Simulation summary

trigonal AuIn₄Pd₃ (P3m1) / rSCAN (remark: doubtful: it includes the strain energy of another functional's geometry) / formation energy from the elements -0.21 eV atom⁻¹
hexagonal AgIn (P6̄m2), (0001) plane strained biaxially by +4.5%, remaining dimensions unchanged / PET-OMat-S (machine-learned potential) / minimum optical phonon frequency ω_min at the Γ point (imaginary modes negative) 58.71 cm⁻¹
cubic ordered Hf₀.₂₅Ti₀.₇₅N (Pm3̄m) / DFT (PBEsol) / Poisson's ratio (Hill) 0.232 / speed of sound (longitudinal, polycrystalline) 8.322 km/s / transverse sound velocity vt of the polycrystalline aggregate 4.913 km/s / Debye characteristic temperature from elastic data 754.4 K
tetragonal BiGeSbSe₄ (I4̄m2) / DFT (PBEsol) / unit-cell parameter a 5.707 angstrom / c 11.16 angstrom / theoretical density 6.570 g/cm³ / mean nearest-neighbour distance 2.807 angstrom
monoclinic Ge₂Sc₂Te₅ (Cm) / MACE-MPA-0 (machine-learned potential) (remark: without LO-TO splitting) / highest phonon wavenumber at q = 0 (without LO–TO splitting) 181 cm⁻¹
orthorhombic AlAs₂In₂P (Imm2) / DFT (PBEsol) / effective mass of electrons 0.05 m0
TaNbW5Mo (R3m), +1.6% biaxial strain in the (0001) plane, other dimensions held / SevenNet-l3i5 (machine-learned potential) / E(ε) − E(0) 15.01 meV/atom / average of the two in-plane principal stresses (tension taken as positive) 8.706 GPa
trigonal Al₂As₂GaP (P3m1), -1% (0001) biaxial strain / PBE0@PBE / calculated E_gap 2.53 eV
IrCuAl4 (Cmmm) / DFT (PBEsol) / atomic volume 16.5 A^3/atom
orthorhombic GeS₃Sc₂Te (Imm2), +3.6% (001) biaxial strain / DFT (LDA) / unit-cell parameter a 5.524 angstrom / lattice parameter b 5.573 angstrom / c 10.21 angstrom / theoretical density 4.081 g/cm³ / mean nearest-neighbour distance 2.474 angstrom / minimum first-shell distance around Te 2.795 angstrom
rhombohedral Ca₃CoNiO₆ (R3̄c) / PBE+U / formation energy from the elements -2.39 eV atom⁻¹
tetragonal CsInO₆Ti₂ (P4/mmm) / DFT (PBE) / formation energy from the elements -2.18 eV atom⁻¹
orthorhombic Mo₂Ta₂W (Fmmm), [001] axis strained uniaxially by +0.8% / PET-OMAD-S (machine-learned potential) / E(ε) − E(0) 0.645 meV/atom / σ (uniaxial, tension positive) 1.564 GPa
trigonal Ag₃AsBi₂S₆ (P3̄m1) / PBEsol+D3 / calculated E_gap 0.00 eV
Ta3Ge2Si (P-3m1) / DFT (LDA) / formation energy from the elements -0.01 eV atom⁻¹
Mn2AlP3 (P-6m2), at 9 GPa / DFT (r2SCAN) / electronic density of states near the Fermi level (within about 0.2 eV) 0.671 states/eV per atom
rhombohedral AlInO₆Zn₃ (R3m), [0001] axis strained uniaxially by -1% / DFT (PBEsol) / E(ε) − E(0) 0.728 meV/atom / σ (uniaxial, tension positive) -1.990 GPa
VTa2NbC4 (Pmm2) / PET-OMAD-S (machine-learned potential) (remark: without LO-TO splitting) / highest phonon wavenumber at q = 0 (without LO–TO splitting) 714 cm⁻¹
monoclinic AlB₅N₆ (Cm), -1.2% (100) biaxial strain / GFN1-xTB (tight binding) / E(ε) − E(0) 4.309 meV/atom / average of the two in-plane principal stresses (tension taken as positive) -8.749 GPa
orthorhombic InLiNiZr₂ (Cmmm), +1% (001) biaxial strain / DFT (LDA) / calculated E_gap 0.00 eV
fergusonite YNbO4 (C2/c) / WC / calculated smallest direct gap 3.743 eV [measured: band gap 4.1 eV (powder, absorption edge and luminescence excitation)]
orthorhombic Ca₂GeIn (Fmmm) / MS2 (remark: doubtful: it includes the strain energy of another functional's geometry) / formation energy from the elements -0.51 eV atom⁻¹
orthorhombic ordered PbGe₀.₅Si₀.₅O₄ (Cmm2) / DFT (PBEsol) / Hill shear modulus 77.52 GPa / E_VRH 203.1 GPa / Poisson's ratio (Hill) 0.310 / speed of sound (longitudinal, polycrystalline) 5.943 km/s / transverse sound velocity vt of the polycrystalline aggregate 3.118 km/s / Debye characteristic temperature from elastic data 464.6 K
monoclinic ordered In₀.₇₅Al₀.₂₅N (C2/m) / GLLB-SC / effective mass of electrons 0.14 m0